GGA-PBEsol gives Mo<sub>2</sub>Ta<sub>3</sub> (space group Fmmm, #69) a density of states within about 0.2 eV of the Fermi level of 0.792 states/eV per atom.

r²SCAN predicts that AlGa<sub>2</sub>InSb<sub>4</sub> (space group P1, #1) (ordered P1 structure with 56% unlike-atom pairs) has an energy of formation of -0.23 eV/atom.

HSE06@PBE gives a sheet of SnO (in-plane strain: -1.6%, biaxial) an ionization energy of 5.98 eV.

r²SCAN predicts that Mo<sub>3</sub>WTa<sub>4</sub>N<sub>8</sub> (space group C2/m, #12) has a volume of 10.4 Å³/atom.

r²SCAN predicts that a sheet of Bi<sub>2</sub>S<sub>3</sub> (at the lattice parameters of Bi<sub>2</sub>Se<sub>3</sub>) has an electron affinity of 5.64 eV.

GGA-PBEsol predicts that VZrN<sub>2</sub> (space group P4/mmm, #123) (+1.5% strain applied along the [110] axis) has a lattice constant a of 3.102 Å, a lattice constant c of 4.354 Å, a density of 6.748 g/cm³, a mean distance to the nearest neighbour of 2.174 Å, a shortest distance from V to its first shell of neighbours of 2.174 Å and a longest distance from V to its first shell of neighbours of 2.213 Å.

GGA-PBEsol gives pilsenite (Bi<sub>4</sub>Te<sub>3</sub>) (space group R-3m, #166) a lattice constant a of 4.440 Å, a lattice constant c of 41.48 Å, a density of 8.572 g/cm³ and a mean distance to the nearest neighbour of 3.095 Å. When Bi4Te3 (R-3m) is measured, a = 4.43, c = 41.87 Å (laitakarite type) and the density is 8.45 g/cm³ (pilsenite).

GGA-PBEsol gives HfTeF2 (space group P4/mmm) (-2% biaxial strain in the (001) plane) a computed band gap of 0.00 eV.

r²SCAN gives Al<sub>3</sub>Ga<sub>3</sub>N<sub>3</sub>As<sub>2</sub>P (space group P31m, #157) (biaxial ε<sub>∥</sub> = -3.6%, (0001) plane) a density of states within about 0.4 eV of the Fermi level of 0.103 states/eV per atom, an energy relative to the unstrained cell of 29.70 meV/atom and a mean in-plane stress, positive in tension of -8.583 GPa.

GGA-PBEsol predicts that MnCdGeO<sub>4</sub> (space group Imma, #74) (biaxial ε<sub>∥</sub> = +1.2%, (001) plane) has a computed band gap of 0.27 eV.

GGA-PBE gives Al<sub>3</sub>P<sub>2</sub>Sb (space group P3m1, #156) (at the lattice parameters of Ga<sub>3</sub>P<sub>2</sub>Sb) a mean distance to the nearest neighbour of 2.430 Å and a mean distance from the Al site to its 4 nearest neighbours of 2.492 Å.

DFT-LDA predicts that MoTiNa<sub>2</sub>O<sub>6</sub> (space group R3, #146) (biaxial ε<sub>∥</sub> = +1.5%, (0001) plane) has a volume of 11.1 Å³/atom.

Tersoff (force field) predicts that CSi<sub>3</sub> (space group P3m1, #156) (biaxial ε<sub>∥</sub> = +2.4%, (0001) plane) has an energy relative to the unstrained cell of 13.51 meV/atom and a mean in-plane stress, positive in tension of 5.981 GPa.

r²SCAN predicts that ordered Cd<sub>0.5</sub>Zn<sub>0.5</sub>Te (space group Cm, #8) has a lattice constant a of 16.57 Å, a lattice constant b of 4.458 Å, a lattice constant c of 7.767 Å, a density of 5.651 g/cm³, a mean distance to the nearest neighbour of 2.700 Å and a β of the conventional cell of 117.5 °.

DFT-LDA gives Mo<sub>2</sub>F<sub>5</sub> (space group C2/c, #15) an energy of formation of -1.93 eV/atom.

GGA-PBEsol predicts that AlGaInN<sub>3</sub> (space group Cm, #8) has a mean distance from the N site to its 4 nearest neighbours of 2.003 Å.

GGA-PBE predicts that Sn<sub>3</sub>Hg<sub>3</sub>Ni<sub>4</sub> (space group P2/m, #10) (biaxial ε<sub>∥</sub> = -1.5%, (001) plane) has a density of states within about 0.2 eV of the Fermi level of 0.493 states/eV per atom, an energy relative to the unstrained cell of 3.324 meV/atom and a mean in-plane stress, positive in tension of -1.821 GPa.

GGA-PBE predicts that ordered NbAs<sub>0.5</sub>P<sub>0.5</sub> (space group Imm2, #44) (-1% strain applied along the [100] axis) has a longest distance from As to its first shell of neighbours of 2.633 Å and a mean transverse strain of 0.318 %.

r²SCAN gives H<sub>3</sub>Cu<sub>2</sub>O<sub>3</sub>Cl (space group R-3m, #166) a volume of 10.5 Å³/atom. When H3Cu2O3Cl (R-3m) is measured, the volume is 10.50 Å³/atom (diffraction).

GGA-PBE predicts that Pb<sub>6</sub>C<sub>5</sub>Ge (space group P31m, #157) has a volume of 21.1 Å³/atom.

GFN1-xTB (tight binding) predicts that TaNbW2S8 (space group Pmm2) has a lowest optical phonon at the zone centre (negative if imaginary) of 10.01 cm⁻¹.

GGA-PBEsol predicts that VTaWC3 (space group P3m1) has a density of 12.47 g/cm³, a mean distance to the nearest neighbour of 2.141 Å, a lattice constant a of 3.057 Å, a lattice constant c of 7.433 Å and a mean distance from the W site to its 6 nearest neighbours of 2.166 Å.

MACE-MPA-0 (machine-learned potential) predicts that NiMnHf<sub>2</sub> (space group P4/mmm, #123) has a bulk modulus of 133 GPa.

GGA-PBEsol predicts that SnO<sub>2</sub> (space group Pbcn, #60) (at the lattice parameters of PbO<sub>2</sub>) has a bulk modulus of 84 GPa. Measurements on unstrained SnO2 (Pbcn) find a bulk modulus of 199 GPa (powder, X-ray diffraction in a diamond anvil cell).

GGA-PBE predicts that In2GaAlN4 (space group Pm) (+1.8% shear strain between [001] and [010]) has a mean distance to the nearest neighbour of 1.989 Å, a shortest distance from N to its first shell of neighbours of 1.900 Å and a longest distance from N to its first shell of neighbours of 2.206 Å.

AM05 predicts that a sheet of PbS has a computed band gap of 1.65 eV.

GGA-PBEsol gives Na<sub>6</sub>AsPO<sub>8</sub> (space group P23, #195) (under 5 GPa pressure) (remark: doubtful) a hole mass (harmonic mean over directions) of 4.085 m_e.

GGA-PBE predicts that SnHfS<sub>4</sub> (space group Cmmm, #65) (under 1.5 GPa pressure) has a longest distance from Sn to its first shell of neighbours of 2.656 Å and a change in volume of -1.986 %.

PBE+rVV10L predicts that a sheet of GeGaSbTe<sub>4</sub> (remark: doubtful) has an ionization energy of 5.06 eV.

r²SCAN gives AlSb (space group Cm, #8) (starting from the P1 structure) (remark: doubtful: it includes the strain energy of another functional's geometry) an energy of formation of 0.13 eV/atom. In experiments on AlSb (zincblende, F-43m), the formation enthalpy is -50.2 kJ/mol (300 K).

PBE+D3(BJ) gives 1T-PtSe<sub>2</sub> (biaxial ε<sub>∥</sub> = -2%, (0001) plane) a lattice constant a of 3.696 Å, a lattice constant c of 4.949 Å, a density of 10.01 g/cm³, a mean distance to the nearest neighbour of 2.512 Å, a shortest distance from Pt to its first shell of neighbours of 2.512 Å and a longest distance from Pt to its first shell of neighbours of 2.512 Å. In experiments on unstrained PtSe2 (P-3m1), the density is 9.53 g/cm³. In experiments on unstrained PtSe2 (trigonal, C6, P-3m1), a = 3.724, c = 5.062 Å.

GGA-PBEsol predicts that a sheet of InScSTe2 (-1% biaxial strain in its plane) (remark: doubtful) has an ionization energy of 4.81 eV.